First-principles data

crystal, symmetry, experiment, theory, volume per atom [Å3/atom]
Al2NbNi, I-4m2, -, GGA-PBE, 15
ordered LiTa0.5Nb0.5O3, R3, -, GGA-PBE, 11
ordered Al0.5In0.5P0.5As0.25Sb0.25, Pmm2, -, PET-OMat-S (machine-learned potential), 26
ordered AlAs0.25P0.25Sb0.5, Pm, -, GGA-PBEsol, 25
Al3As2Sb, I-4m2, -, DFT-LDA, 24
Al2SbAs, P-4m2, -, LAK, 27
Hf2P2S, P-3m1, -, PET-OMat-S+D3(BJ) (machine-learned potential), 18
ordered YScHf0.5Zr0.5O5, Cm, -, SevenNet-0 (machine-learned potential), 15
GaAl3As4, Pm, -, r²SCAN, 23
LaNaOSe, R3m, -, SevenNet-0+D3(BJ) (machine-learned potential), 21
La3Pd2, R-3, -, GGA-PBEsol, 27
AsInLaZn2, P4/nmm, -, MACE-MPA-0 (machine-learned potential), 23
AlAs2AuLi2, R3m, -, MACE-MPA-0 (machine-learned potential), 19
Cs2Pt3S4, Fmmm, volume = 26.22 Å³/atom (diffraction), GGA-PBEsol, 26
ordered HgS0.6Te0.4, R3m, -, Stillinger-Weber (force field), 28
CeHfO4, P4/mmm, -, MACE-MPA-0 (machine-learned potential), 12
PbSiC2, P3m1, -, r²SCAN, 14
ordered Sn0.5Ge0.5S0.5Te0.5, R3m, -, PET-OMAD-S (machine-learned potential), 25
CrLi2O3, Cc, -, PET-OMat-S (machine-learned potential), 9
CaCd2O4Zn, P-42m, -, r²SCAN, 15
ClKO3, Pnma, "volume = 17.35 Å³/atom (296 K, diffraction)", GGA-PBE, 19
B3 silver monobromide, -, AgBr (Fm-3m): volume = 24.07 Å³/atom (diffraction), GFN1-xTB (tight binding), 32
S5SeZn6, P-4m2, -, DFT-LDA, 19
HfS4Sn, Imma, -, PET-MAD-S 1.6 (machine-learned potential), 23